Computed values

Within MACE-MPA-0 (machine-learned potential), the (11-20) facet of Ni<sub>4</sub>Co<sub>2</sub>Fe (space group R-3m) (film 4.9 angstroms in thickness) is found to have a surface energy per unit area of 2.48 J/m^2. Within PBEsol, B19 IrW (space group Pmma) is found to have an E<sub>form</sub> of -0.32 eV per atom. Within rVV10, manganic chloride (MnCl<sub>3</sub>) (space group P3<sub>2</sub>12) (remark: not the ground state) is found to have a total magnetic moment per atom of 1.00 μB per atom. Fe on the Ti site in a sheet of TiSSe (8.33% Fe doping) was studied in PBEsol, where its valence band maximum below the vacuum level equals 6.12 eV. The (100) facet of NiCoFe (space group I4mm) (film 4.9 angstroms in thickness) was studied in PBEsol, where its surface energy per unit area equals 2.75 J/m^2. A two-dimensional (2D) nanosheet of zirconium triselenide (ZrSe<sub>3</sub>) was studied in PET-MAD-S 1.6 (machine-learned potential), where its E<sub>form</sub> equals -1.23 eV per atom. Within r2SCAN+D3(BJ), the (100) facet of Al<sub>2</sub>InP<sub>2</sub>As (space group Imm2) (film 8.0 angstroms in thickness) is found to have a valence band maximum below the vacuum level of 5.70 eV. Within optB88-vdW, Ga on the Al site (9-fold site) in nickel trialuminide (NiAl<sub>3</sub>) (space group Pnma) (8.33% Ga doping) is found to have a D(E) averaged from about 0.4 eV below to about 0.4 eV above E<sub>F</sub> of 0.282 states/eV per atom. Within vdW-DF-C09, the (11-20) surface of NaSnN (space group P63mc) (10.0 Å film) (remark: doubtful: it includes the strain energy of another functional's geometry) is found to have a surface energy per unit area of 1.06 J/m^2. Ti<sub>6</sub>MoZrS<sub>16</sub> (space group Immm) was studied in PBEsol, where its theoretical E<sub>g</sub> equals 0.00 eV. AlNb<sub>2</sub>C MAX phase was studied in PBEsol, where its unit-cell parameter a equals 3.091 Å, its lattice parameter c equals 13.84 Å, its crystal density equals 6.518 g/cm³, its mean NN distance equals 2.340 Å and its smallest interatomic separation equals 2.169 Å. Measurements on it find a = 3.107, c = 13.888 Å (X-ray diffraction) and a density of 6.34 g/cm³ (polycrystal). The (100) facet of SnNiRuSi (space group Pmn2<sub>1</sub>) (film 3.7 angstroms in thickness) was studied in r2SCAN, where its D(E) averaged from about 0.2 eV below to about 0.2 eV above E<sub>F</sub> equals 0.554 states/eV per atom. Within BLYP, the (101) facet of Mn<sub>2</sub>LaSi<sub>2</sub> (space group I4/mmm) (film 11.1 angstroms in thickness) is found to have a total magnetic moment per atom of 0.80 μB per atom. Within PBE, the (110) surface of B2 CoFe (space group Pm-3m) (7.9 Å film) (remark: doubtful: it includes the strain energy of another functional's geometry) is found to have a surface energy per unit area of 2.27 J/m^2. Within PBE, the (110) facet of thortveitite-type YPS (film 5.4 angstroms in thickness) is found to have an electron affinity (EA) of 2.40 eV. Within PBE, the (010) surface of BaSrMg2 (space group Cm) (4.1 Å film) is found to have a D(E) averaged from about 0.2 eV below to about 0.2 eV above E<sub>F</sub> of 1.184 states/eV per atom.